Computed values

MgMn2P2 (No. 164)
functional: HSE06
magnetic moment per atom: 2.0 μB/atom

VCrNbC3 (No. 5)
functional: HSE12s
magnetic moment per atom: 0.4 μB/atom

CuNbVO6 (No. 1)
functional: PBEsol+SOC
magnetic moment per atom: 0.1 μB/atom

FeAu (P4/nmm)
functional: OFR2
magnetic moment per atom: 1.4 μB/atom

CuAu-I-type PtMn, +1.6% uniaxial strain along [001]
functional: PBEsol
magnetic moment per atom: 0.0 μB/atom

ilmenite nickel titanium oxide (No. 148), +4.5% uniaxial strain along [1-100]
functional: PBEsol
remark: not the ground state
magnetic moment per atom: 0.4 μB/atom
lab value: unstrained NiTiO3 (R-3): saturation moment per atom = 0.446 μB (in a saturating field, 1.5 K, pulsed-field magnetisation)

stannite-type CuMn2InSe4 (I-42m), -0.75% biaxial strain in the (001) plane
functional: HSE06
magnetic moment per atom: 0.0 μB/atom

Ba2ScFeO6 (No. 225)
functional: r2SCAN+SOC
remark: not the ground state
magnetic moment per atom: 0.3 μB/atom

HfFePt2 (No. 123)
functional: r2SCAN
magnetic moment per atom: 0.5 μB/atom

Ca2Co3Au (No. 166), -1% biaxial strain in the (10-10) plane
functional: PBEsol
magnetic moment per atom: 0.6 μB/atom

Y2Mn2FeCoGe4 (C222)
functional: PBEsol
magnetic moment per atom: 0.5 μB/atom

VC2 (No. 191), on the lattice of VB2
functional: r2SCAN+SOC
magnetic moment per atom: 0.2 μB/atom

TiSTe (P-6m2)
functional: rVV10
magnetic moment per atom: 0.0 μB/atom

HfRu3N4 (No. 221)
functional: r2SCAN+D3(BJ)
magnetic moment per atom: 0.4 μB/atom

CoPdNi2 (R3m)
functional: rMS-RPBEl
magnetic moment per atom: 0.9 μB/atom

Ca4Mn4Sn3Ge (I4mm)
functional: LDA
remark: not the ground state
magnetic moment per atom: 1.0 μB/atom

CoAg5 (No. 123)
functional: HSE06
magnetic moment per atom: 0.4 μB/atom

TaIrTiAl (No. 216)
functional: HISS
remark: not the ground state
magnetic moment per atom: 0.8 μB/atom

Mn2RuGa3 (No. 123)
functional: r2SCAN
magnetic moment per atom: 1.2 μB/atom

GdHBr2 (P63/mmc)
functional: LDA (VWN)
magnetic moment per atom: 1.8 μB/atom

NaMoTl2F6 (No. 225), +2% biaxial strain in the (111) plane, other dimensions held
functional: r2SCAN+rVV10
magnetic moment per atom: 0.3 μB/atom

MnPbAl2 (No. 139)
functional: LDA
magnetic moment per atom: 0.8 μB/atom

TiPt3S6Te2 (No. 156)
functional: LDA
magnetic moment per atom: 0.0 μB/atom

θ-MnN (I4/mmm), +2.4% biaxial strain in the (001) plane
functional: r2SCAN
magnetic moment per atom: 0.0 μB/atom

Ni3In (No. 221), +1.2% uniaxial strain along [001]
functional: AM05
magnetic moment per atom: 0.2 μB/atom

Cu2NiSiS3Te (Cm)
functional: HSE06
magnetic moment per atom: 0.2 μB/atom

Heusler Co2MnGa, +0.8% uniaxial strain along [110]
functional: r2SCAN
magnetic moment per atom: 1.1 μB/atom
lab value: unstrained Co2MnGa (L21, Fm-3m): saturation moment per atom = 1.01 μB (spontaneous magnetisation at 4.2 or 5 K)

GdCuO2 (No. 194), at 3 GPa
functional: r2SCAN
magnetic moment per atom: 1.8 μB/atom

ZrCoNi4 (No. 216), at 2.5 GPa
functional: HSE06
magnetic moment per atom: 0.5 μB/atom

Co3IrPt8 (C2/m)
functional: AM05
magnetic moment per atom: 0.7 μB/atom

Y2VCu3 (No. 166)
functional: r2SCAN
magnetic moment per atom: 0.6 μB/atom

FeBiO4 (No. 65)
functional: r2SCAN+rVV10
magnetic moment per atom: 0.8 μB/atom